Al2O3 (space group R3m), on the lattice of Ga2O3 / DFT-r2SCAN / calculated band gap 3.94 eV; vs measured: unstrained Al2O3 (R-3c): band gap 9.0 eV
NaFeS3 (space group R-3), biaxial ε∥ = -2%, (0001) plane / vdW-DF-cx+U / calculated band gap 0.00 eV
NdHI2 (space group P6_3/mmc), sheared by +1.5% between the [11-20] and [0001] axes / r²SCAN+SOC (remark: doubtful: the cells may be in different spin or electronic states, so their differences needn't come from the stated change) / calculated band gap 0.88 eV
Mn3Ge (space group I4/mmm), biaxial ε∥ = -1%, (100) plane / DFT-r2SCAN (remark: not the ground state) / calculated band gap 0.00 eV; vs measured: unstrained Mn3Ge (phase not stated): band gap 0 eV (a metal, no gap)
BeMgCd2Te4 (space group Cm) / DFT-HSE06 / calculated band gap 2.22 eV
MgCN2 (space group I-4m2) / DFT-HSE06 / calculated band gap 5.02 eV
YHf2Ir2 (space group Fmmm) / DFT-HSE06 / calculated band gap 0.00 eV
Ti3Ag4 (space group I4/mmm) / DFT-PBEsol / calculated band gap 0.00 eV
Zr6IrPd (space group I4/mmm) / MS-B86bl / calculated band gap 0.00 eV
LiAg2SbS4 (space group I-4), +1% uniaxial strain along [110], other dimensions held / DFT-HSE06 / calculated band gap 1.97 eV
Y3IrPd2Al3 (space group P-62m) / TM / calculated band gap 0.00 eV
3R-NbSe2 (space group R3m), uniaxial [11-20] strain of -1% / optB88-vdW / calculated band gap 0.00 eV; vs measured: unstrained NbSe2 (P63/mmc): band gap 0 eV (a metal, no gap)
InAl4Sb4P (space group Cm) / DFT-HSE06 / calculated band gap 1.27 eV
ordered Sn0.125Si0.875 (space group I-42m), biaxial ε∥ = -1%, (001) plane / HSE03 / calculated band gap 0.75 eV
CaZnCu (space group P4/nmm) / AM05 / calculated band gap 0.00 eV
BaSr3Mg2Sb4 (space group Cm) / HISS / calculated band gap 1.61 eV